Computed values

As measured, Na2TeO4 (Pbcn) has a volume of 13.22 Å³/atom (diffraction). We ran PBE on monoclinic disodium tellurate in P2/c and found that its V/N is 15.9 Å³ per atom.
In experiments on CaCuSb (P63/mmc), the volume is 23.29 Å³/atom (diffraction). When hexagonal CaCuSb in P63/mmc is calculated with PBE, the V/N is 23.7 Å³ per atom.
When Sm4ThCo2B6 in R-3m is calculated with r2SCAN, the V/N is 15.5 Å³ per atom.
When tetragonal SrBeSiO4 in I-4 is calculated with r2SCAN, the V/N is 12.5 Å³ per atom.
Experiment gives HfB2 (P6/mmm) a volume of 9.90 Å³/atom (diffraction). We ran PBE on rhombohedral hafnium diboride in R-3m and found that its V/N is 10.9 Å³ per atom.
We ran r²SCAN+rVV10 on BaS·8H2O in Amm2 and found that its V/N is 8.1 Å³ per atom.
When orthorhombic SrPtGe in Pnma is calculated with PBE, the V/N is 22.1 Å³ per atom.
When orthorhombic Fe3B2 in Immm is calculated with r2SCAN, the V/N is 9.0 Å³ per atom.
When L10 CrPd in P4/mmm is calculated with r2SCAN, the V/N is 14.6 Å³ per atom.
We ran HSEsol on Na4SI2 in I4/mmm and found that its V/N is 31.1 Å³ per atom.
When Mg(ClO3)2·2H2O in P21/c is calculated with r²SCAN+rVV10, the V/N is 10.7 Å³ per atom.
We ran r2SCAN on orthorhombic SrPtGa in Pnma and found that its V/N is 21.9 Å³ per atom.